Q: What does r²SCAN give for an Ag-on-Au substitution in AuCaSrSi3 (Fmmm, no. 69) (1 of 4 replaced)?
A: The lattice constant a is 8.313 Å, the lattice constant b is 9.054 Å, the lattice constant c is 14.37 Å, the mean distance from the doped site to its 3 nearest neighbours is 2.452 Å and the change in volume per atom is 0.312 %.

Task: estimate the r²SCAN result for a Mg-on-Li substitution (site 3 of 4) in CuLi4Cl5 (R3m, no. 160) (1 of 16 replaced).
Answer: lattice constant a 3.901 Å, lattice constant c 46.93 Å, mean distance from the doped site to its 4 nearest neighbours 2.450 Å and change in volume per atom 2.582 %

Q: What does r²SCAN give for Ag5Te2Se (C2/c)?
A: The lattice constant a is 4.637 Å, the lattice constant b is 13.69 Å, the lattice constant c is 13.21 Å, the density is 6.921 g/cm³, the mean distance to the nearest neighbour is 2.658 Å and the β of the conventional cell is 90.76 °.

Q: What does GGA-PBEsol give for an Ag-on-Ni substitution (site 3 of 4) in CuNi2Co4 (P3m1, no. 156) (25% Ag doping)?
A: The lattice constant a is 2.501 Å, the lattice constant c is 28.50 Å, the mean distance from the doped site to its 12 nearest neighbours is 2.630 Å and the change in volume per atom is 4.990 %.

Task: estimate the r²SCAN result for Hg substituting for In in InS (Pnnm) (1 in 16).
Answer: lattice constant a 4.490 Å, lattice constant b 10.80 Å, lattice constant c 3.978 Å, mean distance from the doped site to its 4 nearest neighbours 2.690 Å and change in volume per atom -2.856 %

Task: estimate the r²SCAN result for CaSr3Ba3 (P63/m, no. 176).
Answer: lattice constant a 11.52 Å, lattice constant c 7.107 Å, density 2.908 g/cm³, mean distance to the nearest neighbour 4.218 Å and shortest distance between two atoms 4.218 Å

Task: estimate the r²SCAN result for a Sn-on-Ge substitution in PdPt2Ge (Fmmm, no. 69) (1 of 8 replaced).
Answer: lattice constant a 7.726 Å, lattice constant b 7.838 Å, lattice constant c 8.070 Å, mean distance from the doped site to its 12 nearest neighbours 2.842 Å and change in volume per atom 1.156 %

Q: What does r2SCAN+D3(BJ) give for Al3InTe4 (P63mc, no. 186)?
A: The lattice constant a is 4.130 Å and the lattice constant c is 35.01 Å.

Task: estimate the r²SCAN result for Sc2ZrCoCu2Al3 (Amm2).
Answer: lattice constant a 3.998 Å, lattice constant b 11.35 Å and lattice constant c 6.456 Å

Q: What does r²SCAN give for a sheet of Bi2In3SbTe9?
A: The lattice constant a is 7.432 Å, the lattice constant b is 12.97 Å and the height between the outermost atoms is 7.245 Å.

Task: estimate the r²SCAN result for Ca2LaTaO6 (R-3).
Answer: lattice constant a 5.926 Å and lattice constant c 14.26 Å

Q: What does r²SCAN give for an In-on-Zn substitution in Zn2Ba3P4 (C2/m, no. 12) (1 of 8 replaced)?
A: The lattice constant a is 16.54 Å, the lattice constant b is 4.401 Å, the lattice constant c is 7.076 Å, the mean distance from the doped site to its 4 nearest neighbours is 2.628 Å and the change in volume per atom is 1.066 %.

Task: estimate the GGA-PBEsol result for a Mn-on-Ni substitution (next to 3 Co, 2 Fe and 7 Ni) in Ni4Co7Fe (Cm, no. 8) (1 of 12 replaced).
Answer: lattice constant a 12.81 Å, lattice constant b 2.456 Å, lattice constant c 8.025 Å, mean distance from the doped site to its 12 nearest neighbours 2.478 Å and change in volume per atom 0.432 %

Task: estimate the r²SCAN result for a Sc-on-Ta substitution (site 3 of 3) in MoTa5 (C2/m, no. 12) (1 of 20 replaced).
Answer: lattice constant a 4.639 Å, lattice constant b 14.04 Å, lattice constant c 3.269 Å, mean distance from the doped site to its 14 nearest neighbours 3.063 Å and change in volume per atom 0.766 %

Q: What does r²SCAN give for Ga2InAsSb2 (P3m1, no. 156)?
A: The lattice constant a is 4.315 Å and the lattice constant c is 21.43 Å.

Q: What does r²SCAN give for Au2Ti3Zr3 (Pmm2, no. 25)?
A: The lattice constant a is 5.306 Å, the lattice constant b is 5.339 Å and the lattice constant c is 5.292 Å.

Q: What does r2SCAN+rVV10 give for TaWMo2Se8 (Cm)?
A: The lattice constant a is 26.60 Å, the lattice constant b is 3.345 Å and the lattice constant c is 5.797 Å.

Task: estimate the rVV10 result for an Al-on-Ge substitution (site 1 of 3) in CaGe3S4 (Pm, no. 6) (16.7% Al doping).
Answer: lattice constant a 4.032 Å, lattice constant b 3.890 Å, lattice constant c 11.18 Å, mean distance from the doped site to its 6 nearest neighbours 2.759 Å and change in volume per atom -2.424 %

Q: What does r²SCAN give for Ti2V2Cr (Fmmm)?
A: The lattice constant a is 4.356 Å, the lattice constant b is 4.354 Å, the lattice constant c is 15.16 Å, the density is 5.767 g/cm³, the mean distance to the nearest neighbour is 2.547 Å and the mean distance from Cr to its 8 nearest neighbours is 2.613 Å.

Task: estimate the GGA-PBEsol result for a W-on-Nb substitution (site 3 of 3) in a sheet of ReNb3Se8 (1 of 9 replaced).
Answer: lattice constant a 3.345 Å, lattice constant b 11.60 Å, height between the outermost atoms 3.450 Å, mean distance from the doped site to its 6 nearest neighbours 2.545 Å and change in area per atom -0.894 %

Q: What does r²SCAN give for a Sb-on-Sn substitution (site 1 of 2) in Si3Ge2Sn (Pmm2, no. 25) (1 of 4 replaced)?
A: The lattice constant a is 4.026 Å, the lattice constant b is 4.034 Å, the lattice constant c is 17.14 Å, the mean distance from the doped site to its 4 nearest neighbours is 2.618 Å and the change in volume per atom is 0.044 %.

Q: What does r²SCAN give for a H-on-O substitution (site 4 of 6) in MgO (P3m1, no. 156) (1 of 24 replaced)?
A: The lattice constant a is 3.280 Å, the lattice constant c is 15.46 Å, the mean distance from the doped site to its 4 nearest neighbours is 2.122 Å and the change in volume per atom is 1.337 %.

In experiments on BiIrS (P213), a = 6.14 Å (single crystal, single-crystal X-ray diffraction) and the density is 12.41 g/cm³ (pyrite type, 298 K, ordered, X-ray density).
Q: What does HSE give for ullmannite-type BiIrS?
A: The lattice constant a is 6.146 Å, the density is 12.40 g/cm³, the mean distance to the nearest neighbour is 2.503 Å and the mean distance from Bi to its 4 nearest neighbours is 2.656 Å.

Task: estimate the r2SCAN+D3(BJ) result for MoNb2Ta2Se10 (R3m, no. 160).
Answer: lattice constant a 3.425 Å and lattice constant c 95.98 Å